We ran GGA-PBE on BaSrCoNiO5 (Pmmm) and found that its net magnetization is 0.5 Bohr magnetons per atom.
We ran PET-MAD-S 1.6+D3(BJ) (machine-learned potential) on a sheet of Bi4S3Te3 (C2/m) (2 layers) and found that its cleavage energy E$_{cl}$ is 0.3 J/m2.
When a substitutional Ti impurity at the In site (3-fold site) in trigonal In$_2$CS (P3m1) (under +1% of biaxial strain in the (0001) plane (on the ordered crystal's own axes), 12.5% Ti) is calculated with PBE+U (remark: doubtful: the moment doesn't fit the electron count, so bands are partly filled on this k-mesh), the net μ$_{spin}$ per cell is 0.672 μ_B and the largest atomic spin magnetic moment is 0.327 μ_B.
Measurements on ZrNCl (R-3m) find a volume of 17.29 Å³/atom (diffraction). When β-zirconium chloronitride is calculated with rev-vdW-DF2, the average volume per atom is 17 Å^3/atom.
We ran PET-OMat-S (machine-learned potential) on a neutral Pd vacancy (site 1 of 2) in PdSeS (P21/c) (24-atom cell, from the pure elements) (remark: doubtful: it includes the strain energy of another functional's geometry) and found that its formation enthalpy is 1.4 eV.
When Cl substituting for S in Cu2S (I41/amd) (under +0.75% of biaxial strain in the (001) plane, 1 in 8) is calculated with PET-OMAD-S (machine-learned potential), the substitutional energy is 0.9 eV.
When a 2D sheet of rhombohedral SnZnSe$_2$ (R3m) (1 layer) is calculated with DFT-LDA, the hole conductivity effective mass (directional harmonic mean) is 0.218 mₑ.
When a (11$\bar{2}$0)-oriented surface of trigonal NbGeCSi (P3m1) (5.5 Å film) is calculated with GGA-PBE (remark: doubtful), the D(E) averaged from about 0.2 eV below to about 0.2 eV above E$_F$ is 0.380 states/eV per atom.
When a (010)-oriented surface of orthorhombic WGeSi (Cmcm) (16.1 Å film) is calculated with GGA-PBE, the WF is 4.3 eV.
When trigonal HfSiC$_2$ (P3m1) is calculated with GGA-PBE, the elastic stiffness c13 is 98.13 GPa, the elastic stiffness c33 is 360.4 GPa, the elastic stiffness c44 is 14.92 GPa and the Poisson's ratio ν$_H$ in the Hill approximation is 0.364.
We ran SevenNet-l3i5+D3(BJ) (machine-learned potential) on a (110)-oriented surface of rock-salt rubidium bromide (12.4 Å film) and found that its surface energy is 0.3 J/m2.
We ran GGA-PBEsol on tetragonal Rh$_2$CoNiAl$_4$ (P4/mmm) and found that its lattice constant a is 5.827 Å and its lattice parameter c is 2.928 Å.
As measured, GeO2 (P3221) has a band gap of 6.6 eV (hexagonal, quartz type). We ran HSE06@PBE on α-quartz germanium(IV) oxide and found that its calculated E$_g$ is 5.3 eV.
We ran DFT-LDA on a (111)-oriented surface of Cu3Au-type VPt$_3$ (4.5 Å film) and found that its WF is 5.8 eV.
When the (11-20) surface of NaLi5P2 (P3m1) (4.3 Å film) is calculated with GGA-PBEsol, the mean nearest-neighbour distance is 2.468 Å, the slab thickness d between the centres of the outermost atoms is 3.337 Å and the minimum distance between any two atoms is 2.315 Å.
When a substitutional I impurity at the Te site (next to 6 Ge) in trigonal Ge$_2$SbAuTe$_5$ (P3m1) (1 in 20) is calculated with r2SCAN meta-GGA, the D(E) averaged from about 0.4 eV below to about 0.4 eV above E$_F$ is 0.458 states/eV per atom.